{"compound": "Ru2TiGe", "space_group": "Fm-3m", "method": "r2SCAN+rVV10", "volume [Å³ per atom]": 13.7}
{"compound": "Mg2Si", "space_group": "Fm-3m", "method": "rev-vdW-DF2", "volume [Å³ per atom]": 21.3, "measured": "volume 21.22 Å³/atom (diffraction)"}